Task: estimate the r2SCAN meta-GGA result for yttrium(III) hydride (P6_3/mmc).
Answer: magnetization M 0.00 μB/atom

Q: What does DFT (PBE) give for Tl3SbS3 (R3m)?
A: The computed bandgap is 0.59 eV.
Measurements on Tl3SbS3 (R3m) find a band gap of 1.8 eV.

Q: What does DFT (PBEsol) give for BaTi3Se6 (P-31m)?
A: The magnetization M is 0.00 μB/atom.

Q: What does HSE06 hybrid DFT give for Rb3NaV2O7 (C2/m)?
A: The computed minimum vertical gap between the valence and conduction bands is 5.16 eV.

Q: What does HSE06 hybrid DFT give for Ba2MgMoO6 (Fm-3m)?
A: The computed bandgap is 3.46 eV.
Measurements on Ba2MgMoO6 (Fm-3m) find a band gap of 2.7 eV (powder, diffuse reflectance).

Task: estimate the HSE06 hybrid DFT result for PbGe2Se2S (Ama2).
Answer: computed bandgap 0.79 eV

Q: What does HSE06 hybrid DFT give for RbNbO3 (R3m)?
A: The total (electronic + ionic) dielectric constant is 16.6.
Experiment gives RbNbO3 (Amm2) a static permittivity of 76 (powder, 200 K, dielectric measurement).

Task: estimate the HSE06 hybrid DFT result for beta-antimony(III) bromide.
Answer: computed bandgap 3.84 eV

Q: What does r2SCAN meta-GGA give for H5O2F (P2_1)?
A: The V/N is 8.6 Å^3/atom.

Task: estimate the r2SCAN, from the Fermi surface result for PaRuSn (C2/m).
Answer: average unscreened plasma frequency 0.42 eV

Q: What does r2SCAN+rVV10 give for Cs2TeS3 (P21/c)?
A: The V/N is 36.5 Å^3/atom.

Task: estimate the r2SCAN+rVV10 result for KCu2Hg4 (P4/mmm).
Answer: E_f 0.09 eV per atom